First-principles data

Crystal	Space group	Case	Method	Remark	VBM depth below vacuum [eV]	measured
WS2	-	neutral W vacancy in a sheet, 36-atom cell	DFT (PBE)	-	5.62	-
(11-20)-oriented ZnGeN2 surface	R3m, no. 160	4.8 Å film	DFT (PBEsol)	-	5.65	-
SnGeSb4Se8	-	2D sheet	LAK	doubtful	4.89	-
(11-20)-oriented HfSiC2 surface	R3m, no. 160	6.6 Å film	WC	-	3.56	-
(11-20)-oriented ordered InP0.5As0.5 surface	R3m, no. 160	4.3 Å film	DFT (PBE)	-	5.24	-
galena (PbS)	-	(0 0 1) facet, 14.6 Å film	HSE06@PBE	-	4.36	PbS (Fm-3m): ionisation energy 5 eV (photoemission threshold)
zinc-blende CdTe	F-43m	(110) surface, 4.5 Å film	DFT-LDA	-	5.49	ionisation energy 5.8 eV ((110) face)
(1 0 0)-oriented GaAl2P3 surface	Imm2, no. 44	3.9 Å film	BLYP+D3(BJ)	-	5.48	-
(11-20)-oriented Cd2PI surface	P3m1, no. 156	10.9 Å film	DFT (PBE)	-	4.93	-
(0 1 0)-oriented Sc2In3AlN6 surface	C2/m, no. 12	14.4 Å film	DFT (PBEsol)	-	3.91	-
Mo4S6TeSe	-	2D sheet	HSE06 hybrid DFT	doubtful	6.20	-
BN	Fmm2, no. 42	2D sheet, 1 layer	PBE0@PBE	-	7.02	-